antifluorite sodium telluride was studied in WC, where its average electron effective mass equals 0.22 m₀.

Within TPSS, zinc-blende CdSe (space group F-43m) is found to have an average electron effective mass of 0.07 m₀. When CdSe (F-43m) is measured, the electron mass is 0.119 m_e (film, doped, 10.5 nm, 4.2 K, cyclotron resonance).

TiSiC<sub>2</sub> (space group P3m1, trigonal) (uniaxial strain ε = +0.75% along [11-20]) was studied in DFT (r2SCAN) (remark: doubtful: the k-points may have missed a band edge, or a crossing of bands), where its average electron effective mass equals 0.30 m₀.

Within GLLB-SC, magnesium germanium nitride (space group R-3m, rhombohedral) is found to have an average electron effective mass of 0.46 m₀.

minrecordite CaZnC<sub>2</sub>O<sub>6</sub> was studied in DFT (PBEsol), where its average electron effective mass equals 1.02 m₀.

HfSiC2 (space group R3m) (+2.4% biaxial strain in the (0001) plane, other dimensions held) was studied in SCAN (remark: doubtful), where its average electron effective mass equals 0.69 m₀.

Within DFT (PBEsol), YScGaN<sub>3</sub> (space group P3m1, trigonal) is found to have an average electron effective mass of 0.35 m₀.

Within GLLB-SC, GeC (space group R-3m) (+2.4% uniaxial strain along [0001], other dimensions held) is found to have an average electron effective mass of 0.30 m₀.

Within SCAN, cubic BAs (space group F-43m) (+1.5% uniaxial strain along [111]) is found to have an average electron effective mass of 0.30 m₀.

Within DFT (PBEsol), LiGaS2 (space group I-42d) is found to have an average electron effective mass of 0.33 m₀.

AlBP<sub>2</sub> (space group P-4m2, tetragonal) (lattice parameters set to GaBP<sub>2</sub> values) was studied in DFT-LDA (remark: doubtful), where its average electron effective mass equals 0.40 m₀.

Within AM05, ordered Ga<sub>0.25</sub>Al<sub>0.75</sub>N (space group I-42m, tetragonal) (remark: doubtful) is found to have an average electron effective mass of 0.38 m₀.

Within DFT (PBEsol), antifluorite Na2Se (space group Fm-3m) is found to have an average electron effective mass of 0.23 m₀.

Within DFT (PBEsol), TlYS<sub>2</sub> (space group R-3m, rhombohedral) is found to have an average electron effective mass of 1.04 m₀.

Within DFT (r2SCAN), CaCd2As2 (space group P-3m1) (on the lattice of CaZn2As2) is found to have an average electron effective mass of 0.12 m₀.

Within mBJ, zinc blende gallium(III) arsenide (sheared by +1.5% between the [110] and [001] axes) is found to have an average electron effective mass of 0.08 m₀. In the lab, unstrained GaAs (zinc blende, F-43m) shows an electron mass of 0.067 m_e (0 K).

cesium bromide (space group Fm-3m, cubic) (lattice parameters set to CsI values) was studied in DFT (PBEsol), where its average electron effective mass equals 0.41 m₀.

InBPSb (space group P3m1, trigonal) was studied in RPBE (remark: doubtful), where its average electron effective mass equals 0.28 m₀.

w-boron nitride (space group P6<sub>3</sub>mc, hexagonal) was studied in DFT (PBE), where its average electron effective mass equals 0.42 m₀.

Within DFT (PBE), zinc blende boron phosphide (space group F-43m, cubic) is found to have an average electron effective mass of 0.31 m₀. When it is measured, the electron mass is 0.67 m_e (zincblende, 300 K).

Within DFT (PBE), zinc blende gallium(III) phosphide (space group F-43m, cubic) (biaxially strained by +1.6% in the (001) plane, cell otherwise fixed) is found to have an average electron effective mass of 0.09 m₀. When unstrained GaP (zincblende, F-43m) is measured, the electron mass is 0.35 m_e.

Ga<sub>2</sub>AlN<sub>3</sub> (space group P3m1, trigonal) (biaxially strained by +3% in the (0001) plane, cell otherwise fixed) was studied in DFT (PBEsol), where its average electron effective mass equals 0.17 m₀.

Within RPBE, zinc germanium nitride (space group R-3m, rhombohedral) is found to have an average electron effective mass of 0.42 m₀.

Within optB86b-vdW, ordered Sc<sub>0.5</sub>In<sub>0.5</sub>N (space group R-3m, rhombohedral) is found to have an average electron effective mass of 0.71 m₀.